First-principles data

Formula	Symmetry	Functional	Polycrystalline Poisson's ratio ν (Hill average)	Longitudinal acoustic velocity (polycrystalline average) [km s⁻¹]	Isotropic aggregate V_S [km s⁻¹]	θ_D from the mean sound velocity [K]	expt.
B1 RbCl	-	DFT (PBEsol)	0.284	3.120	1.713	173.8	Poisson's ratio = 0.296 (rock salt, 300 K, Hill average of single-crystal elastic constants, resonance), longitudinal speed of sound = 3.077 km/s (isotropic speed), transverse speed of sound = 1.643 km/s (rock salt, 295 K, Hill average from single-crystal stiffnesses, ultrasonic pulse), Debye temperature = 165 K (calorimetric, limit T to 0 K)
cubic ZnTe	-	DFT-LDA	0.296	3.921	2.111	233.6	Poisson's ratio = 0.31, longitudinal speed of sound = 3.8 km/s (298 K), Debye temperature = 219.3 K (calorimetric, extrapolated to 0 K)
TaWMo2	P2/m	DFT (PBEsol)	0.305	5.492	2.910	385.0	-
carobbiite (KF)	-	DFT (PBEsol)	0.272	4.752	2.660	333.2	Poisson's ratio = 0.274 (298 K), longitudinal speed of sound = 4.651 km/s (rock salt, 298 K, Hill average of single-crystal constants, ultrasonic pulse), transverse speed of sound = 2.587 km/s (298 K), Debye temperature = 336 K (cubic)